Computed values

[HSE06@PBE] cubic perovskite RbZnF₃ in Pm3̄m: calculated Eg^dir = 7.468 eV
[HSE06@PBE] Zn4SSe2Te in P3m1, +2.4% biaxial strain in the (0001) plane: calculated Eg^dir = 1.249 eV
[PBE0@PBE] orthorhombic Ga₂AlP₃ in C222, +3% biaxial strain in the (010) plane: calculated Eg^dir = 2.681 eV
[vdW-DF-cx] monoclinic ScB₃N₄ in Pm: calculated Eg^dir = 0.892 eV
[PBEsol] ScInN2 in C2/m, +3.38% shear strain between [100] and [010]: calculated Eg^dir = 1.391 eV
[PBEsol] GaSe, two-dimensional structure, +0.5% uniaxial strain along a shortest lattice vector: calculated Eg^dir = 2.166 eV
[HSE06@PBE] GeSbSe in Pnna: calculated Eg^dir = 1.334 eV
[HSE06@PBE] tetragonal SrCaZr₂O₆ in P4/mmm: calculated Eg^dir = 5.615 eV
[PBEsol] soda niter (NaNO₃), +1.2% biaxial strain in the (0001) plane: calculated Eg^dir = 3.259 eV
[HSE06] tetragonal Na₃V₆N₁₁ in P4bm, at 4 GPa: calculated Eg^dir = 2.095 eV
[GW (G0W0 from PBE)] α-SnSe: calculated Eg^dir = 0.954 eV; vs observed: smallest direct gap = 1.05 eV (orthorhombic layered Pmcn, 300 K, polarised white-light reflection/transmission)
[LDA] hexagonal diamond Si, +3% biaxial strain in the (0001) plane: calculated Eg^dir = 0.438 eV; vs observed: unstrained Si (Fd-3m): smallest direct gap = 3.5 eV (298 K, at zone centre)
[r2SCAN] trigonal InGaP₂ in P3m1: calculated Eg^dir = 1.060 eV; vs observed: Ga0.5In0.5P (alloy, F-43m): band gap = 1.9 eV (298 K, direct, random alloy (disordered Ga/In))
[HSE06@PBE] cubic perovskite NaNbO₃: calculated Eg^dir = 4.306 eV; vs observed: NaNbO3 (Pbcm): smallest direct gap = 4.45 eV (295 K, spectroscopic ellipsometry)
[PBE] TaVO5 in I4mm: calculated Eg^dir = 0.198 eV
[rev-vdW-DF2] tetragonal WSe₃ in P4/ncc, -3% biaxial strain in the (001) plane: calculated Eg^dir = 0.252 eV